At the AM05 level, Al₆SbAs₅ [Cm] (same cell size and shape as Ga₆SbAs₅) (remark: doubtful: the gap is so narrow that the bands may be crossed or inverted) shows a theoretical bandgap energy of 0.03 eV. According to GGA-PBEsol, Ba2AlAu [P3m1] has a theoretical bandgap energy of 0.00 eV. According to HSE, Ba₂BeN₂ [I4/mmm] (-1.5% [100] uniaxial strain) has a theoretical bandgap energy of 1.58 eV. According to r²SCAN, Ga₂Sc₂AlN₅ [R3m] (at 9 GPa) has a theoretical bandgap energy of 1.13 eV. According to HSE, Ga2AlNP2 [Imm2] (-1% biaxial strain in the (001) plane) has a theoretical bandgap energy of 1.09 eV. According to rMS-RPBEl, TiNiCuAl [F-43m] (at 4 GPa) has a theoretical bandgap energy of 0.00 eV. According to HSE, KYS₂ [R3m] has a theoretical bandgap energy of 3.45 eV. Experimentally, KYS2 (R-3m) has an optical gap of 4.01 eV (at room temperature, from photoluminescence excitation spectra, on an Eu-doped single crystal). According to HISS, Ba₂NiPt₂ [P-3m1] has a theoretical bandgap energy of 0.00 eV. At the rSCAN level, RuCo2NiSi8 [P4/mmm] shows a theoretical bandgap energy of 0.00 eV. At the DD-r²SCANH+SOC level, Cd₃HgSTe₃ [Pm] shows a theoretical bandgap energy of 0.91 eV. According to HSEsol, Ta₄CuNi₂ [Cmmm] has a theoretical bandgap energy of 0.00 eV. According to evGW0@r²SCAN, Rb2TlI3 [Immm] (+0.75% biaxial strain in the (001) plane) has a theoretical bandgap energy of 5.69 eV. According to rev-vdW-DF2, Pt₆SnPb₅ [R32] ((0001)-plane biaxial strain: -2.25%) has a theoretical bandgap energy of 0.00 eV. At the HSE level, Pb₃SnS₄ [R-3m] shows a theoretical bandgap energy of 0.53 eV. At the PBEsol+DMFT level, Y₂Mn₄SnSi₃ [Amm2] shows a theoretical bandgap energy of 0.00 eV. According to GGA-PBEsol, Sb3Se2 [R-3m] has a theoretical bandgap energy of 0.00 eV.